compound; space group; theory; result; experiment
Br1 I2 Si1; No. 12; HSE; calculated direct band gap 4.11 eV; -
Nb2MoO8 (niobium molybdenum oxide); No. 1; HSE; "calculated direct band gap 3.98 eV; bandgap calculated with spin–orbit coupling (SOC) 3.47 eV; density 4.427 g cm⁻³; signed distance to the hull of all other phases (positive above) 10 meV/atom"; -
NaGdO2; I41/amd; HSE; calculated direct band gap 5.47 eV; -
Cu2 S3 Si1; No. 36; HSE; calculated direct band gap 2.63 eV; Cu2 S3 Si1 (Cc): band gap 2.56 eV (powder)
Cs2 Ge3 O9 Sn1; No. 176; HSE; "calculated direct band gap 4.86 eV; density 5.05 g cm⁻³; signed distance to the hull of all other phases (positive above) -41 meV/atom"; -
antifluorite Mg2Ge; Fm-3m; HSE; calculated direct band gap 1.75 eV; smallest direct gap 1.64 eV (antifluorite, E0 transition at k = 0, tentative assignment, electroreflectance)
CsVI3; P63/mmc; r²SCAN+rVV10; calculated direct band gap 2.19 eV; -
MgHgSn2P4 (magnesium mercury tin phosphide); No. 82; HSE; "calculated direct band gap 1.32 eV; density 4.85 g cm⁻³; signed distance to the hull of all other phases (positive above) 31 meV/atom"; -
ZrSnO4; Cmmm; HSE; "calculated direct band gap 3.96 eV; density 6.10 g cm⁻³; signed distance to the hull of all other phases (positive above) 35 meV/atom"; -
BiInS3 (bismuth indium sulfide); No. 11; HSE; "calculated direct band gap 1.81 eV; bandgap calculated with spin–orbit coupling (SOC) 1.09 eV"; BiInS3 (Pnma): band gap 1.3 eV (film, 500 nm, optical absorption)
CdMnTe2 (cadmium manganese telluride); No. 160; HSE; "calculated direct band gap 2.27 eV; bandgap calculated with spin–orbit coupling (SOC) 2.11 eV"; CdMnTe2 (alloy, F-43m): band gap 2.2 eV (293 K, optical absorption edge), band gap 2.1 eV (293 K, optical absorption edge)
K3 Si1 Te3; No. 12; HSE; calculated direct band gap 2.88 eV; -
La3YO6 (lanthanum yttrium oxide); No. 148; HSE; "calculated direct band gap 5.38 eV; bandgap calculated with spin–orbit coupling (SOC) 5.37 eV"; -
ZnBe3Se4 (zinc beryllium selenide); No. 215; HSE; "calculated direct band gap 3.56 eV; bandgap calculated with spin–orbit coupling (SOC) 3.41 eV"; -
RbKS; Pnma; HSE; "calculated direct band gap 3.30 eV; bandgap calculated with spin–orbit coupling (SOC) 3.29 eV"; -
LiSrSb (lithium strontium antimonide); No. 62; HSE; "calculated direct band gap 1.20 eV; density 4.38 g cm⁻³; signed distance to the hull of all other phases (positive above) -80 meV/atom"; -
Li3LaS3 (lithium lanthanum sulfide); No. 148; HSE; "calculated direct band gap 4.08 eV; bandgap calculated with spin–orbit coupling (SOC) 3.91 eV"; -
Cl4 Gd2 S1; No. 15; HSE; calculated direct band gap 4.72 eV; -
α-tetraarsenic tetrasulfide; -; HSE; calculated direct band gap 2.46 eV; -
Mg2Sn2AsP3; C2; HSE; calculated direct band gap 1.92 eV; -
BaCaSi; Pnma; HSE; calculated direct band gap 0.64 eV; -
Cs2ZrF6 (cesium hexafluorozirconate); No. 164; HSE; "calculated direct band gap 9.22 eV; bandgap calculated with spin–orbit coupling (SOC) 9.17 eV"; -
β-Mg2P2O7; C2/m; HSE; calculated direct band gap 7.76 eV; -
Sr3Ga3N5 (strontium gallium nitride); No. 2; HSE; "calculated direct band gap 2.55 eV; bandgap calculated with spin–orbit coupling (SOC) 2.54 eV"; -